Calculated properties

## triclinic C₁₄H₁₀Ga₂Cl₄O₄ (P1̄, triclinic)
r²SCAN+D3(BJ) results
volume: 13.1 Å³ per atom

## orthorhombic AuK₃Ge₄ (Pmmn, orthorhombic)
DFT-r2SCAN results
volume: 30.3 Å³ per atom
experiment: volume = 30.13 Å³/atom (diffraction)

## hexagonal TiO (P6̄2m, hexagonal)
DFT-PBEsol results
volume: 10.1 Å³ per atom
experiment: TiO (Fm-3m): volume = 9.11 Å³/atom (diffraction)

## trigonal ordered In₀.₆₂₅Ga₀.₂₅Al₀.₁₂₅N (P3m1, trigonal)
GFN1-xTB (tight binding) results
volume: 15.5 Å³ per atom

## hexagonal Al₃Hf₄ (P6/mmm, hexagonal), ε_biax = +3% in the (0001) plane
DFT-PBEsol results
volume: 19.5 Å³ per atom

## cubic WNaF₆ (Fm3̄m, cubic)
PET-OMat-S (machine-learned potential) results
volume: 19.3 Å³ per atom

## HfWN2 (P-6)
DFT (LDA) results
volume: 11.2 Å³ per atom

## trigonal Sn₅Ge₁₀Pb (P3m1, trigonal), ε_biax = -2% in the (0001) plane
DFT-r2SCAN results
volume: 26.8 Å³ per atom

## orthorhombic Nb₃Zr₃N₄O₆ (Amm2, orthorhombic)
SevenNet-0 (machine-learned potential) results
volume: 13.9 Å³ per atom

## orthorhombic CoW (Pmma, orthorhombic)
WC results
volume: 12.8 Å³ per atom

## hexagonal BaSb (P6₃/mmc, hexagonal)
DFT-PBEsol results
volume: 40.9 Å³ per atom

## tetragonal Co₂KSe₂ (I4/mmm, tetragonal)
PET-OMat-S (machine-learned potential) results
volume: 20.2 Å³ per atom